According to r2SCAN, LiCo₂GaO₄ (C2/m) (+1% (001) biaxial strain) has a strain energy of 1.711 meV/atom and a direction-averaged in-plane stress σip (positive for tension) of 2.658 GPa.

At the PBE+D3(BJ) level, Hf₃SSe₅ (P3m1) shows a calculated band gap Eg of 0.28 eV.

According to PBEsol, ordered Mg₀.₇₅Zn₀.₂₅O (Pm3̄m) (+0.75% [001]/[110] shear strain) has a frequency of the lowest Γ-point optical mode (negative values denote imaginary frequencies) of 181.5 cm⁻¹, an average high-frequency dielectric constant of 3.713 and a directionally averaged long-wavelength refractive index of 1.927.

According to PBEsol, BeGeCTe (I2₁2₁2₁) (+3% (010) biaxial strain) has a lattice parameter a of 5.055 Å, a unit cell dimension b of 4.794 Å, a unit-cell parameter c of 11.21 Å, a density of 5.410 g/cm^3, a nearest-neighbor distance averaged over all atoms of 2.087 Å and a smallest first-neighbour distance of tellurium of 2.593 Å.

According to PET-OMat-S (machine-learned potential), a nanosheet of manganese gallium sulfide (MnGa₂S₄) (+2.25% in-plane biaxial strain) has a strain energy of 6.521 meV/atom and a mean in-plane 2D stress (positive = tensile) of 2.607 N/m.

According to PET-MAD-S 1.6 (machine-learned potential), ordered Mg₀.₂Cd₀.₈Se₀.₄Te₀.₆ (I4̄m2) has a bulk modulus K of 41 GPa.

According to r2SCAN, rutile-type silicon(IV) oxide has a V/N of 7.8 A^3/atom. Measurements on SiO2 (P42/mnm) find a volume of 7.75 Å³/atom (diffraction).

According to HSE03, layered LiRhO₂ has a calculated band gap Eg of 3.14 eV.

At the PBE level, cubic PbHfO3 (Pm-3m) (started as Pm-3m) shows a formation energy from the elements of -2.47 eV/atom.

According to PBE, Hf₅C₂N₃ (R3̄m) has a V/N of 12.0 A^3/atom.

At the MACE-MPA-0 (machine-learned potential) level, Mn4HgO8 (C2/m) (remark: doubtful) shows a V/N of 21.0 A^3/atom.

According to PBEsol, a nanosheet of Bi₂Te₂Se (+2% in-plane biaxial strain) (remark: without LO-TO splitting) has a highest Γ-point phonon frequency of 152 cm⁻¹.